First-principles data

rhombohedral AgCd₃VO₆ (space group R3̄c, No. 167); r2SCAN; net magnetization 0.0 Bohr magnetons per atom
AgAlAs2P2 (space group C2), at 0.5 GPa; PBEsol; volume per atom 20 Å³/atom
In2GaAl3N6 (space group P3m1), at 2.5 GPa; HSE06@PBE; calculated energy gap 2.2 eV
cubic Mo₄InSe₈ (space group F4̄3m, No. 216), uniaxial strain ∥ [110]: +3%, transverse dimensions constant; PET-OMat-S (machine-learned potential); strain energy 6.160 meV per atom; σ (uniaxial, tension positive) 3.005 GPa
tetragonal Li₂PbPSb (space group P4mm, No. 99); PBE; calculated energy gap 0.0 eV
δ′-Ti₂N, biaxial ε∥ = -3%, (001) plane; PET-OMAD-S (machine-learned potential); volume per atom 12 Å³/atom [lab value: unstrained Ti2N (I41/amd): volume 12.58 Å³/atom (diffraction)]
trigonal ZrSnS₄ (space group P3̄m1, No. 164); r2SCAN+D3(BJ); unit cell dimension a 3.666 Å; lattice constant c 11.77 Å; ρ 4.100 g/cm3; mean distance to the closest neighbouring atom 2.566 Å
Tl3AsS3 (space group R3m), at 1.5 GPa; GW (G0W0@PBEsol); calculated energy gap 1.0 eV
tetragonal SrCaVO₄ (space group I4mm, No. 107), -1.6% strain applied along the [001] axis; revPBE; calculated energy gap 0.0 eV
LaScO3 (space group I4/mcm); PW91; electron effective mass m* 0.84 m_e
PbHgSSe (space group P4/mmm); PET-OMat-S (machine-learned potential); shear modulus (VRH average) 20.66 GPa; VRH Young's modulus 54.48 GPa; single-crystal elastic constant C11 84.04 GPa; single-crystal elastic constant C12 47.54 GPa; single-crystal elastic constant C13 28.68 GPa; single-crystal elastic constant C33 76.06 GPa
cubic CoTe₂ (space group Pa3̄, No. 205); r2SCAN; volume per atom 21 Å³/atom [lab value: CoTe2 (Pnnm): volume 21.60 Å³/atom (diffraction)]
TaZrMo4 (space group F-43m), at 10 GPa; BLYP; density of states within about 0.2 eV of the Fermi energy 0.721 states/eV per atom
orthorhombic MnO₂ (space group Pnnm, No. 58), +3% strain applied along the [001] axis; PBEsol; volume per atom 9 Å³/atom [lab value: unstrained MnO2 (P42/mnm): volume 9.25 Å³/atom (diffraction)]
trigonal TiSnO (space group P3m1, No. 156); PBE; volume per atom 21 Å³/atom
CuSbF4 (space group Cmmm); LAK (remark: doubtful); density of states within about 0.2 eV of the Fermi energy 0.376 states/eV per atom
orthorhombic CoAg₃ (space group Pmm2, No. 25); PBEsol; density of states within about 0.2 eV of the Fermi energy 0.981 states/eV per atom; Fermi velocity averaged over the Fermi surface 2.619 10⁵ m/s; near-EF spin polarization -71.67 %; maximum site-projected spin moment 1.719 μB
MnP-type PtSi, +2% strain applied along the [100] axis; PBE; calculated energy gap 0.0 eV [lab value: unstrained PtSi (B31, Pnma): band gap 0 eV (a metal, no gap)]
trigonal GeSi₅C₅Sn (space group P3m1, No. 156), biaxial ε∥ = -1.2%, (0001) plane; rev-vdW-DF2; volume per atom 13 Å³/atom
trigonal ordered Cs₀.₅Li₁.₅O (space group P3̄m1, No. 164); PBE; ρ 2.292 g/cm3; mean distance to the closest neighbouring atom 2.067 Å; unit cell dimension a 5.388 Å; lattice constant c 5.351 Å; average of the 2 shortest interatomic distances from the Li site 1.755 Å
cubic perovskite RbGeI₃, external pressure of 2 GPa; PBE; unit cell dimension a 5.807 Å; ρ 4.568 g/cm3; mean distance to the closest neighbouring atom 3.144 Å; minimum distance from Ge to its nearest neighbors 2.904 Å; maximum first-shell bond length around germanium 2.904 Å; (V − V0)/V0 -8.595 % [lab value: RbGeI3 (Pm-3m) at ambient pressure: a = 5.994 Å (diffraction)]
trigonal MnZnOS (space group P3m1, No. 156), uniaxial strain ∥ [0001]: -2.25%, transverse dimensions constant; SevenNet-l3i5 (machine-learned potential); strain energy 2.426 meV per atom; σ (uniaxial, tension positive) -2.029 GPa
GaAlN2 (space group P3m1); SevenNet-0 (machine-learned potential); shear modulus (VRH average) 98.59 GPa; VRH Young's modulus 251.6 GPa; single-crystal elastic constant C11 334.8 GPa; single-crystal elastic constant C12 143.1 GPa; single-crystal elastic constant C13 100.1 GPa; single-crystal elastic constant C33 330.6 GPa
rhombohedral Co₃PdSi₄ (space group R3, No. 146), +0.5% strain applied along the [0001] axis; SevenNet-l3i5 (machine-learned potential); volume per atom 12 Å³/atom